{"formula": "Co2AuNiAs2", "sg": "P-62m", "xc": "PET-OMat-S (machine-learned potential)", "remark": "without LO-TO splitting", "top zone-centre optical mode [1/cm]": 264}
{"formula": "rhombohedral Mg2PCl", "sg": "R3m", "xc": "PBE+D3(BJ)", "remark": "without LO-TO splitting", "top zone-centre optical mode [1/cm]": 406}
{"formula": "hexagonal TiAl", "sg": "P-6m2", "case": "+3% equibiaxial strain in (0001), other strain components zero", "xc": "PET-OMat-S (machine-learned potential)", "remark": "without LO-TO splitting", "top zone-centre optical mode [1/cm]": 325}
{"formula": "tetragonal La2IrCuSb4", "sg": "P-4m2", "xc": "PET-OMat-S (machine-learned potential)", "remark": "without LO-TO splitting", "top zone-centre optical mode [1/cm]": 178}
{"formula": "orthorhombic TaW", "sg": "Cmmm", "case": "uniaxially strained by -3% along [100]", "xc": "PET-OMAD-S (machine-learned potential)", "remark": "without LO-TO splitting", "top zone-centre optical mode [1/cm]": 200}
{"formula": "Bi2S3", "case": "sheet, +2% biaxial strain in its plane", "xc": "PET-OMat-S (machine-learned potential)", "remark": "without LO-TO splitting", "top zone-centre optical mode [1/cm]": 290}
{"formula": "wurtzite AgBr", "xc": "r2SCAN", "remark": "without LO-TO splitting", "top zone-centre optical mode [1/cm]": 139, "experiment": "AgBr (Fm-3m): highest zone-centre phonon = 79 cm⁻¹ (290 K, far-infrared reflection)"}
{"formula": "monoclinic GaBAl4N6", "sg": "Cm", "xc": "PET-MAD-S 1.6 (machine-learned potential)", "remark": "without LO-TO splitting", "top zone-centre optical mode [1/cm]": 903}